Computed values

DFT-r2SCAN gives La3Pt7Pd2 (R-3m) a cell volume per atom of 19 Å3/atom. DFT-PBEsol gives Zr6GeSb2 (P-62c) a cell volume per atom of 21 Å3/atom. DFT (LDA) predicts that CoNi3Se4 (P-43m) has a cell volume per atom of 17 Å3/atom. optB88-vdW gives In2SSe2 (Cc) a cell volume per atom of 29 Å3/atom. DFT-PBEsol gives IrIn2 (Fm-3m) a cell volume per atom of 21 Å3/atom. EAM (force field) predicts that Ti2Al7 (Fmmm) has a cell volume per atom of 18 Å3/atom. MACE-MPA-0 (machine-learned potential) gives Mn2Co2Al7 (C2/m) (under biaxial strain of -1% in the (001) plane) a cell volume per atom of 13 Å3/atom. r2SCAN+D3(BJ) predicts that ordered TiI2.5Br0.5 (Amm2) has a cell volume per atom of 35 Å3/atom. DFT-r2SCAN predicts that ZrSiC2 (P3m1) (under biaxial strain of +1.5% in the (0001) plane) has a cell volume per atom of 14 Å3/atom. DFT-r2SCAN gives Cu2In3Au2 (C2/m) a cell volume per atom of 18 Å3/atom. DFT-r2SCAN gives BaMgAg2Al (I-4m2) (-0.5% uniaxial strain parallel to [110]) a cell volume per atom of 25 Å3/atom. DFT-r2SCAN gives NdCuGa3 (I4mm) a cell volume per atom of 18 Å3/atom. Measurements on it find a volume of 18.29 Å³/atom (200 K, diffraction).